Simulation summary

| Compound | Space group | Case | Method | Result | observed |
|---|---|---|---|---|---|
| K₃BiSe₃ | #198 | - | r2SCAN+SOC | valence spin splitting 18 meV; conduction spin splitting 0.00 meV; conduction spin splitting coefficient α 0.07 eV Å | - |
| HfTaFe | I4mm | - | r²SCAN | bulk modulus 161 GPa | - |
| BaSrTi2O6 | P4/mmm | - | GW (G₀W₀@r2SCAN) | theoretical least direct gap 3.68 eV; quasiparticle weight at valence top 0.73; quasiparticle weight at conduction bottom 0.75; theoretical band gap with spin-orbit coupling 3.44 eV; theoretical least direct gap with spin-orbit coupling 3.68 eV | Ba0.5Sr0.5TiO3 (alloy, Pm-3m): optical gap 3.05 eV (film, spin-coated at 5500 rpm on Si, annealed at 850 C, Tauc plot from reflectance); BaSrTi2O6 (alloy, Pm-3m): smallest direct gap 3.96 eV (film, optical transmittance) |
| CsSnS₃ | #2 | - | r2SCAN+rVV10 | electron effective mass 0.86 electron masses | - |
| KAlPo₂ | #140 | - | r2SCAN+rVV10 | distance to the next valence band 0.06 eV | - |
| LaMg₃In₄ | #123 | - | r²SCAN | states at the Fermi level 0.33 per eV per atom | - |
| BaCaIr₂N₂ | #115 | - | r²SCAN | reflectance (450 nm) 40 %; reflectance (550 nm) 37 %; reflectance (633 nm) 58 %; reflectance (650 nm) 59 % | - |
| NiCu₃ | #166 | - | r²SCAN | field gradient Vzz (Ni) -3.66 ×10²¹ V/m²; field gradient's asymmetry (Ni) 0.00; quadrupole coupling size (Ni) 14.3 MHz; highest NQR line (Ni) 7.17 MHz | - |
| Li₂BaSnTe₄ | #121 | - | r2SCAN+rVV10 | formation energy -1.06 eV per atom | - |
| CaGa₂Al₄ | #136 | - | r²SCAN | resistivity times mean free path along worst axis 23.2 ×10⁻¹⁶ Ω m² | - |
| Ca₂MgZn₄Si₃ | #115 | - | r²SCAN | theoretical band gap 0.00 eV | - |
| MgPd14Pt | P4/mmm | - | r²SCAN | states at the Fermi level 1.22 per eV per atom | - |
| Y6IrAs2 | P-62m | - | r2SCAN+rVV10 | states at the Fermi level 0.36 per eV per atom | - |
| Pd₈Se₂S | #12 | - | HSE | theoretical band gap 0.00 eV | - |
| Tl₂NpGeSe₄ | #10 | - | r2SCAN+rVV10 | energy above hull 44 meV/atom; cohesive energy 3.90 eV/atom; density 7.68 g/cm³; formation energy with spin-orbit coupling -0.799 eV/atom | - |
| La₃CSb | #63 | recoil-free γ-ray resonance absorption by antimony-121 | r2SCAN+rVV10 | isomer shift against InSb (Sb) 1.32 mm/s; quadrupole coupling (Sb) 2.58 mm/s; field gradient Vzz (Sb) 5.89 ×10²¹ V/m²; field gradient's asymmetry (Sb) 0.97 | - |